We ran HSEsol on Ca3AuAl3Ge2 (calcium gold aluminum germanide) [P31m] and found that its electronic density of states near the Fermi level (within about 0.4 eV) is 0.144 states/eV per atom. We ran r2SCAN on the (11-20) surface of YZr3C2S2 [P3m1] (3.4 Å film) and found that its workfunction is 3.26 eV. When a neutral Ti-on-Mo antisite (next to 8 Mo) in TiTa2Mo5 [I4/mmm] (32-atom cell) is calculated with BEEF-vdW, the electronic density of states near the Fermi level (within about 0.4 eV) is 0.916 states/eV per atom. We ran PBEsol on a film, in (001) orientation, of CaMgF4 (calcium magnesium fluoride) (ca. 8 Å thick, in the ordered crystal's own setting, outermost F sites occupied by Cl) and found that its IP is 7.34 eV. We ran r2SCAN on a (110) slab of half-Heusler TaIrGe (8.4 Å thick film) and found that its calculated E_gap is 0.00 eV. When bulk TaIrGe (cubic half-Heusler (LiAlSi-type), F-43m) is measured, the band gap is 1.64 eV (ceramic, 300 K, UV-vis diffuse reflectance). We ran PBEsol on a neutral H interstitial in Ba2Au3Cu [Fmmm] (36-atom cell, from the pure elements) and found that its formation energy E_f is -0.11 eV. We ran PET-OMAD-S (machine-learned potential) on the Sr-Rh-Sn compound SrRhSn [P4/nmm] (remark: without LO-TO splitting) and found that its highest-frequency Γ mode without LO–TO splitting is 194 cm^-1. We ran PET-OMat-S (machine-learned potential) on the Ta-Ir compound Ta7Ir6 [R-3m] and found that its elastic tensor component C44 is 90.49 GPa, its ν (Hill average) is 0.296, its speed of sound (longitudinal, polycrystalline) is 4.784 km/s, its shear sound speed (polycrystalline) is 2.573 km/s and its Debye temperature derived from elastic moduli is 335.0 K.